First-principles data

MACE-MPA-0 (machine-learned potential) predicts that the (100) surface of CsO3Cl in Pmn21 (6.6 Å film) has a surface energy γ of 0.2 J m-2.
PBE+D3(BJ) predicts that a 2D sheet of monoclinic TiVS₄ in P2/m, No. 10 (2 layers) has a cleavage energy Ecl of 0.6 J m-2.
r²SCAN predicts that rhombohedral Li₂NbBiO₆(112̄0) in R3̄, No. 148 (5.2 Å film) has a surface energy γ of 1.0 J m-2.
PBE predicts that the point defect N_C in trigonal Y₃C₂I in P3̄m1, No. 164 (1 in 8) has a theoretical maximum bandgap in the neighbourhood of the Fermi energy of 0.328 eV and a theoretical occupied-unoccupied gap of 0.000 eV.
PET-OMat-S (machine-learned potential) gives D019 Mg₃Sn (remark: without LO-TO splitting) an ω_max(Γ) of 240 cm^-1.
r²SCAN predicts that a sheet of PdNb2Se3S3 has a DOS within ~0.4 eV of EF of 0.157 states/eV per atom.
optB88-vdW predicts that the neutral point defect V_Si (site 4 of 8) in monoclinic Si₈C₇Ge in Pm, No. 6 (32-atom cell) has a DOS within ~0.4 eV of EF of 0.131 states/eV per atom.
PBEsol gives rhombohedral Li₂TaNbO₆ in R3, No. 146 a G_VRH of 76.83 GPa, a Young's modulus (Voigt–Reuss–Hill average) of 190.2 GPa, a mixing energy relative to LiTaO₃ and LiNbO₃ in the R3c structure of 1.660 meV/atom, a νH of 0.238, a polycrystalline longitudinal sound velocity of 6.070 km s⁻¹ and a polycrystalline transverse sound velocity of 3.559 km s⁻¹.
PBE predicts that the point defect N_O (site 2 of 3) in orthorhombic Ta₂O₅ (tantala) in Cmmm, No. 65 (10% N) has a net spin magnetization integrated over the cell of 0.999 μB and a maximum spin magnetic moment on a single atom of 0.457 μB.
r²SCAN predicts that hexagonal H₄NF in P6₃mc, No. 186 has a lattice parameter along the a axis of 4.413 Å and a c-axis lattice parameter of 7.130 Å. When H4NF (P63mc) is measured, a = 4.439, c = 7.163 Å (wurtzite, X-ray diffraction).
MS2 gives rhombohedral V₆BiSb₃ in R3m, No. 160 a DOS within ~0.4 eV of EF of 0.761 states/eV per atom.
PBEsol gives the neutral point defect V_S in tetragonal ZnIn₂S₄ (ZIS) in I4₁/amd, No. 141 (28-atom cell, from the pure elements) a defect formation enthalpy ΔHf of 2.6 eV.
PBEsol predicts that orthorhombic TiTaCoAl₃(010) in Amm2, No. 38 (3.8 Å film) has a total magnetic moment per atom of 0.0 Bohr magnetons per atom.
PBEsol predicts that SiO2 in P6222 has a theoretical VBM–CBM gap of 5.5 eV. When SiO2 (phase not stated) is measured, the band gap is 9.0 eV (300 K).
LDA gives gray arsenic in R3̄m, No. 166 an elastic constant C44 of 60.51 GPa and a νH of 0.207. In experiments on As (R-3m), the C44 is 22.5 GPa (trigonal, single crystal, 298 K).
PBEsol predicts that a (112̄0)-oriented surface of rhombohedral MgGeN₂ (magnesium germanium nitride) in R3m, No. 160 (8.0 Å film) has an E_vac − E_VBM of 5.0 eV.
r²SCAN gives half-Heusler MnPtSb(110) (8.8 Å film) a work function φ of 4.6 eV.
PBE predicts that Si substituting for C in LaB5C in P4mm (1 in 4) (remark: doubtful) has a substitution energy of 1.8 eV.
r2SCAN+rVV10 gives the neutral point defect Se_S (next to 1 Hf and 2 Sn) in monoclinic HfSnS₂Se₂ in Pm, No. 6 (24-atom cell, from the pure elements) (remark: doubtful: it includes the strain energy of another functional's geometry) a defect formation enthalpy ΔHf of 0.3 eV.
MS2 gives a 2D sheet of orthorhombic MoSSe in Imm2, No. 44 (1 layer) an E_vac − E_VBM of 5.7 eV.
r²SCAN gives 3C-gallium(III) phosphide(110) (11.5 Å film) an E_vac − E_VBM of 5.6 eV. Experimentally, it has an ionisation energy of 6.01 eV ((110) face).
LDA gives rhombohedral VTaC₂(101̄0) in R3̄m, No. 166 (3.5 Å film) a work function φ of 4.3 eV.
PBE gives tetragonal SnSi₂ in I4̄m2, No. 119 a lattice parameter along the a axis of 4.139 Å and a c-axis lattice parameter of 17.63 Å.
PBEsol predicts that the point defect Co_Pt (site 2 of 2) in orthorhombic PdPt₃Si₄ in Amm2, No. 38 (16.7% Co) has a DOS within ~0.4 eV of EF of 0.154 states/eV per atom.
PBEsol gives the point defect Co_Ni in tetragonal NiSi₃P₄ in I4̄2m, No. 121 (1 in 4) a lattice parameter along the a axis of 5.149 Å, a c-axis lattice parameter of 10.39 Å, an average bond length at the dopant site (4 nearest neighbors) of 2.110 Å and an atomic volume change ΔΩ/Ω0 of -0.151 %.
r²SCAN gives Au substituting for Pt (6-fold site) in Pt2HgSe3 in P-3m1 (25% Au) a DOS within ~0.4 eV of EF of 0.272 states/eV per atom.
PET-OMat-S (machine-learned potential) predicts that tetragonal Ag₂CuAl in I4̄m2, No. 119 (remark: without LO-TO splitting) has an ω_max(Γ) of 215 cm^-1.
HSE06@PBE predicts that alpha-quartz-type carbon dioxide(0001) (7.7 Å film) has a theoretical VBM–CBM gap of 7.6 eV.
PBE predicts that the (100) surface of V3B4 in Immm (7.4 Å film) (remark: doubtful: it includes the strain energy of another functional's geometry) has a surface energy γ of 3.8 J m-2.
PBE gives the neutral point defect V_Ge in tetragonal GeSi₁₁ in P4̄m2, No. 115 (48-atom cell) (remark: doubtful) a net spin magnetization integrated over the cell of 0.327 μB and a maximum spin magnetic moment on a single atom of 0.020 μB.
LDA gives trigonal Zr₂VN₃ in P3̄m1, No. 164 (remark: doubtful) a DOS within ~0.4 eV of EF of 0.532 states/eV per atom.
PBE predicts that monoclinic zinc tungstate(001) (7.5 Å film) has an E_vac − E_VBM of 7.5 eV.